We ran TPSS on Al2 Si2 Sr1 (space group P-3m1) (at 1 GPa) and found that its electronic density of states near the Fermi level (within about 0.2 eV) is 0.133 states/eV per atom.

We ran PBE+U on MgCuO2 (space group P-6m2) and found that its electronic density of states near the Fermi level (within about 0.2 eV) is 0.350 states/eV per atom and its mean carrier speed at the Fermi energy is 3.373 10⁵ m/s.

When Co4N (space group Pm-3m) (+1.6% uniaxial strain along [111]) is calculated with PBEsol, the electronic density of states near the Fermi level (within about 0.2 eV) is 1.348 states/eV per atom, the DOS spin polarization near E<sub>F</sub> is -78.73 %, the largest single-site spin moment (m<sub>max</sub>) is 1.902 μ_B, the total energy per atom referenced to zero strain is 1.819 meV atom⁻¹ and the uniaxial normal stress (compression negative) is 3.660 GPa. Measurements on Co4N (Pm-3m) find an ordered moment of 1.43 μB (film, for Co, 300 K, XMCD).

When Pb2TiNbO6 (space group P4/mmm) is calculated with LAK, the electronic density of states near the Fermi level (within about 0.2 eV) is 0.238 states/eV per atom.

We ran PBE on Ge2 Pb1 Si1 (space group R3m) (+1.6% [0001] uniaxial strain) and found that its electronic density of states near the Fermi level (within about 0.2 eV) is 0.163 states/eV per atom, its mean carrier speed at the Fermi energy is 6.364 10⁵ m/s, its total energy per atom referenced to zero strain is 1.857 meV atom⁻¹ and its uniaxial normal stress (compression negative) is 1.322 GPa.

We ran SCAN on Cu2 Pt1 (space group P-3m1) (+1.5% (0001) biaxial strain, out-of-plane dimension fixed) and found that its electronic density of states near the Fermi level (within about 0.2 eV) is 0.366 states/eV per atom and its mean carrier speed at the Fermi energy is 8.295 10⁵ m/s.

We ran PBEsol on TaSn2S4Se2 (space group P3m1) (on the lattice of VSn2S4Se2) and found that its electronic density of states near the Fermi level (within about 0.2 eV) is 0.252 states/eV per atom.

We ran LAK on Bi1 K1 Tl2 (space group Fm-3m) and found that its electronic density of states near the Fermi level (within about 0.2 eV) is 0.086 states/eV per atom.

When Ag1 Na1 O4 (space group P2/m) (at the lattice parameters of NaLiO<sub>4</sub>) is calculated with PBEsol (remark: doubtful: the average over energy may be far from the value at the Fermi level itself, and can even change the other way), the electronic density of states near the Fermi level (within about 0.2 eV) is 0.531 states/eV per atom.

When Hf1 Mo2 N4 Zr1 (space group Pmm2) is calculated with revPBE, the electronic density of states near the Fermi level (within about 0.2 eV) is 0.307 states/eV per atom.

When Bi1 Cu1 O2 (space group R-3m) is calculated with LDA (remark: doubtful), the electronic density of states near the Fermi level (within about 0.2 eV) is 0.131 states/eV per atom.

When PtNiAl2 (space group P21) is calculated with PBEsol (remark: doubtful), the electronic density of states near the Fermi level (within about 0.2 eV) is 0.222 states/eV per atom.